First-principles data

Within DFT-r2SCAN, HfAuAl [P-6m2, no. 187] is found to have a density of 12.44 g/cm³, a mean distance to the nearest neighbour of 2.699 Å, a lattice constant a of 4.411 Å, a lattice constant c of 3.188 Å and a shortest distance from Au to another atom of 2.547 Å. Hf4AgGa [I422] was studied in AM05, where its density of states within about 0.2 eV of the Fermi level equals 1.047 states/eV per atom. Within DFT-r2SCAN, CaMg₂H₆ [P4/mmm, no. 123] (+0.8% biaxial strain in the (110) plane) is found to have a static permittivity of 12.7. Within DFT (LDA), zirconium orthogermanate [Cmmm, no. 65] (-3% biaxial strain in the (001) plane) is found to have a calculated band gap of 1.16 eV. Within DFT-HSE06, Au₄Pd₃ [I4/mmm, no. 139] is found to have a volume of 16.4 Å³ per atom. Within DFT-r2SCAN, Ta2NiIrPt2Zn2 [C222] (+1.6% biaxial strain in the (001) plane) is found to have a density of states within about 0.2 eV of the Fermi level of 0.582 states/eV per atom, an energy relative to the unstrained cell of 9.393 meV/atom and a mean in-plane stress, positive in tension of 6.429 GPa. Within DFT-PBEsol, Ba₃Lu₄O₉ [R32, no. 155] (+2% biaxial strain in the (0001) plane, other dimensions held) (remark: doubtful: two programs disagree under PBEsol) is found to have an energy relative to the unstrained cell of 11.11 meV/atom. Within DFT-r2SCAN, InAl₂P₃ [Imm2, no. 44] (at 3 GPa) is found to have a calculated band gap of 1.79 eV. In2GaAsSb2 [P3m1] (-0.75% biaxial strain in the (0001) plane) was studied in SG4, where its energy relative to the unstrained cell equals 1.123 meV/atom and its mean in-plane stress, positive in tension equals -0.764 GPa. Within DFT-PBEsol, Ba2BiTaO6 [R-3] (+2% biaxial strain in the (10-10) plane) is found to have a volume of 15.7 Å³ per atom. hexagonal indium mononitride (-3% biaxial strain in the (10-10) plane) was studied in PBE0, where its calculated smallest direct gap equals 1.312 eV. As measured, unstrained InN (P63mc) has a band gap of 0.7 eV (photoluminescence). dilead trioxide [P2₁/c, no. 14] (at 16 GPa) was studied in DFT-HSE06, where its calculated smallest direct gap equals 2.088 eV. Within DFT-r2SCAN, V₂Pt₃ [I4/mmm, no. 139] (remark: without LO-TO splitting) is found to have a top optical phonon of 312 cm⁻¹. Within DFT-r2SCAN, MgLiVO4 [Cmcm] (at 5 GPa) is found to have a static permittivity of 8.4. When MgLiVO4 (Cmcm) at ambient pressure is measured, the static permittivity is 9.1 (microwave dielectric measurement). YNi₂Al [P4/mmm, no. 123] (on the lattice of ScNi2Al) was studied in DFT-r2SCAN, where its density of states within about 0.2 eV of the Fermi level equals 0.542 states/eV per atom, its mean Fermi velocity equals 5.179 10⁵ m/s, its Drude plasma energy (mean over directions) equals 6.022 eV, its Drude plasma energy (in the basal plane) equals 5.856 eV, its Drude plasma energy (along c) equals 6.342 eV and its resistivity times mean free path, ρλ (mean over directions) equals 8.354 10⁻¹⁶ Ω m². Sc₂ZnSb [Amm2, no. 38] was studied in rSCAN (remark: doubtful: it includes the strain energy of another functional's geometry), where its energy of formation equals -0.70 eV per atom. Ti3C2Si [P63/mmc] was studied in DFT-HSE06, where its energy of formation equals -0.98 eV per atom. magnesium boronitride [P4/mmm, no. 123] (-2.4% uniaxial strain along [110]) was studied in PET-OMat-S (machine-learned potential), where its mean lattice thermal conductivity at 300 K equals 12.90 W/(m K), its lattice thermal conductivity across the c axis at 300 K equals 14.72 W/(m K), its lattice thermal conductivity along the c axis at 300 K equals 9.278 W/(m K) and its mean lattice thermal conductivity at 300 K with a single isotope of each element equals 13.25 W/(m K). Within DFT-PBEsol, Pb₅C₄Ge [Cm, no. 8] is found to have a volume of 20.6 Å³ per atom. strontium pyroniobate [C2/m, no. 12] (on the lattice of Ca2Nb2O7) was studied in DFT-HSE06, where its calculated smallest direct gap equals 5.809 eV. As measured, unstrained Sr2Nb2O7 (layered perovskite, Cmc21) has a band gap of 3.9 eV. Mg₆ZnO₇ [R-3m, no. 166] was studied in DFT-PBEsol, where its volume equals 9.4 Å³ per atom. Within rVV10, TaNbPt₂S₆Se₂ [Cm, no. 8] (-4.5% biaxial strain in the (001) plane) is found to have a lowest optical phonon at the zone centre (negative if imaginary) of 67.25 cm⁻¹. Within HSE06+BSE, calcium wolframate [I4₁/amd, no. 141] is found to have a binding energy of the lowest direct exciton of 1.833 eV, an energy of the lowest bright exciton of 4.470 eV and a refractive index at 589 nm with excitons of 1.903. When CaWO4 (tetragonal, I41/a) is measured, the refractive index is 1.92 (anisotropic). Ti6HfNb2In3 [Cmmm] (-1.2% biaxial strain in the (001) plane) was studied in PET-OMat-S (machine-learned potential), where its lowest optical phonon at the zone centre (negative if imaginary) equals 55.72 cm⁻¹. AgCuAl₂ [Cm, no. 8] was studied in WC, where its calculated band gap equals 0.00 eV. Within HSE06+D3, scandium(III) bromide [R-3, no. 148] is found to have a volume of 31.9 Å³ per atom. Within HSE06+BSE, LuH2O2Cl [P21/m] (remark: doubtful) is found to have a binding energy of the lowest direct exciton of 1.318 eV, an energy of the lowest bright exciton of 5.214 eV and a refractive index at 589 nm with excitons of 1.885. Within DFT-HSE06, Ba₂AgAuO₄ [C2/m, no. 12] is found to have a mean electron mass of 0.72 electron masses. SrBrCl [F-43m, no. 216] was studied in DFT-r2SCAN, where its transverse speed of sound in a polycrystal equals 1.725 km/s and its elastic Debye temperature equals 183.5 K. Ta3Ir [Pm-3n] was studied in BEEF-vdW, where its density of states within about 0.2 eV of the Fermi level equals 0.396 states/eV per atom, its shear modulus (Hill average) equals 126.1 GPa, its Young's modulus (Hill average) equals 322.4 GPa, its elastic constant C11 equals 494.6 GPa, its elastic constant C12 equals 116.4 GPa and its elastic constant C44 equals 95.63 GPa. Nb₂AlC [R3m, no. 160] was studied in optB88-vdW (remark: doubtful: it includes the strain energy of another functional's geometry), where its energy of formation equals -0.58 eV per atom. Within DFT-r2SCAN, iron thiochromite [C2/m, no. 12] is found to have a lattice constant a of 11.66 Å, a lattice constant b of 3.167 Å, a lattice constant c of 5.697 Å, a density of 5.040 g/cm³, a mean distance to the nearest neighbour of 2.239 Å and a β of the conventional cell of 115.6 °. In the lab, it shows a = 12.84, b = 3.44, c = 5.94 Å (X-ray diffraction, on the paper's own axes) and a density of 4.19 g/cm³ (Cr3S4 type).